DFT results

r2SCAN+rVV10 gives InSb (P4$_{2}$/mnm, no. 136) a cell volume per atom of 36.6 A^3/atom. Measurements on InSb (F-43m) find a volume of 33.85 Å³/atom (diffraction). r²SCAN predicts that Be$_{8}$Fr$_{6}$O$_{11}$ (P$\bar{1}$, no. 2) has a cell volume per atom of 17.3 A^3/atom. r²SCAN gives LaBS3 (P21/m) a cell volume per atom of 22.0 A^3/atom. r²SCAN predicts that DyRh₂Si₂ (I4/mmm) has a cell volume per atom of 16.2 A^3/atom. r²SCAN predicts that B$_{3}$CoMo (Cmcm, no. 63) has a cell volume per atom of 8.3 A^3/atom. r²SCAN gives CuPdZn$_{6}$ (C2/m, no. 12) a cell volume per atom of 13.8 A^3/atom. r²SCAN gives Ca$_{2}$Mg (Cmcm, no. 63) a cell volume per atom of 35.3 A^3/atom. r²SCAN gives P$_{2}$PtZr$_{6}$ (P$\bar{6}$2m, no. 189) a cell volume per atom of 19.4 A^3/atom. r²SCAN gives Na3Pd3IrO8 (C2/m) a cell volume per atom of 12.8 A^3/atom. r²SCAN predicts that Nd₄Cu(TeO₃)₅Cl₃ (C2) has a cell volume per atom of 17.1 A^3/atom. In experiments on it, the volume is 16.89 Å³/atom (293 K, diffraction). r²SCAN predicts that PdRhSn (P6$_{3}$/mmc, no. 194) has a cell volume per atom of 16.3 A^3/atom. r²SCAN predicts that Cd$_{2}$PbTh (P4/mmm, no. 123) has a cell volume per atom of 26.7 A^3/atom.